Calculated properties

Crystal & Symmetry & System & experiment & Method & Remark & Result \\
\hline
alpha-TiAu & - & -1.6% strain applied along the [001] axis & - & HSE06 & - & DOS within ~0.2 eV of EF 0.394 states/eV per atom; Fermi velocity averaged over the Fermi surface 5.745 10⁵ m/s \\
Y3Fe2Au & P4/mmm & - & - & HSE06 & - & magnetic moment 1.07 μB/atom \\
C20H28S4 & P-1 & - & - & LDA & - & calculated energy gap 1.18 eV \\
Pb4Hf3O10 & I4/mmm & - & - & PBEsol & - & cell volume per atom 14.4 Å³/atom \\
Li6TaBiO8 & Fmm2 & -1% strain applied along the [010] axis & - & PBEsol & doubtful & direction-averaged hole mass mh (harmonic mean) 2.501 m_e \\
Ti2Fe7 & Fmmm & - & - & PBEsol+SOC & - & magnetic moment 1.15 μB/atom \\
CuHg2GaSe3S & Cc & - & - & MACE-MPA-0 (machine-learned potential) & - & VRH shear modulus G 17.63 GPa; E_Hill 47.11 GPa; highest zone-center phonon frequency of the computed cell 275.3 cm⁻¹; energy difference ΔE with respect to the Cm arrangement having 67% dissimilar-atom pairs 1.541 meV per atom; ν (Hill average) 0.336; polycrystalline longitudinal sound velocity 3.310 km/s \\
C2H5N3O3 & Cc & - & - & HISS & doubtful & direction-averaged hole mass mh (harmonic mean) 3.321 m_e \\
InFeGaF6 & C2 & spiral order, spins rotating in 90° steps & - & r2SCAN & - & magnetic moment 0.00 μB/atom \\
MoCrIr6 & P4/mmm & -4.5% uniaxial strain along [100] & - & PBEsol & - & DOS within ~0.2 eV of EF 0.667 states/eV per atom; spin polarisation near the Fermi level 37.06 %; largest local magnetic moment (spin contribution) 1.865 μ_B; strain energy 62.61 meV per atom; uniaxial tensile stress (negative in compression) -33.78 GPa \\
W2Pt3 & P3m1 & under 12 GPa & - & PET-OMat-S (machine-learned potential) & - & cell volume per atom 15.1 Å³/atom \\
Al4CO4 & Cmc21 & +1.5% uniaxial strain along [001], other dimensions held & - & PBEsol & - & electron band mass 0.37 m_e \\
TaS2 & R-3m & - & TaS2 (P63/mmc): formation enthalpy -354 kJ/mol, or -1.223 eV/atom (powder, Kubaschewski's thermochemical tables) & r²SCAN+D3(BJ) & - & E_f -1.24 eV per atom \\
Ca3Nb2O8 & R-3m & - & - & HSE06 & - & calculated energy gap 5.79 eV \\
Zr2CoNi & Amm2 & -2% strain applied along the [001] axis & - & r2SCAN & - & cell volume per atom 16.2 Å³/atom \\
RuCo2NiAl4 & P4/mmm & -2.4% equibiaxial strain in (100) & - & SevenNet-0 (machine-learned potential) & - & cell volume per atom 12.1 Å³/atom \\
Mo2N & P-31m & - & Mo2N (fcc, Fm-3m): Young's modulus 401 GPa (film, nanoindentation) & r2SCAN & - & DOS within ~0.2 eV of EF 0.626 states/eV per atom; VRH shear modulus G 126.3 GPa; E_Hill 334.0 GPa; elastic stiffness c11 474.5 GPa; elastic stiffness c12 169.6 GPa; elastic stiffness c13 283.8 GPa \\
Rb2MnI4 & I4/mmm & - & - & HSE06 & not the ground state & largest local magnetic moment (spin contribution) 4.537 μ_B \\
V5CuFe4 & P4/mmm & - & - & PBEsol & - & lattice parameter a 2.739 Å; unit-cell parameter c 15.46 Å; ρ_calc 7.760 g/cm3; mean nearest-neighbour distance 2.447 Å \\
In2AsAl2P5 & I-4m2 & - & - & PBEsol & - & lattice parameter a 4.157 Å; unit-cell parameter c 25.95 Å; ρ_calc 3.802 g/cm3; mean nearest-neighbour distance 2.419 Å \\
Mg2LaZnAs3 & P63/mmc & on the lattice of Mg2LaZnP3 & - & HSE06 & - & calculated Eg (direct) 1.860 eV; direction-averaged hole mass mh (harmonic mean) 0.245 m_e \\
W3MoS8 & Imm2 & - & - & rev-vdW-DF2 & - & direction-averaged hole mass mh (harmonic mean) 0.720 m_e \\
Ba2MnZnO2SeS & P3m1 & moments aligned ferromagnetically & - & PBEsol & - & cell volume per atom 21.9 Å³/atom \\
Sr2NCl & R-3m & on the lattice of Ca2NCl & - & r2SCAN & - & electron band mass 0.44 m_e \\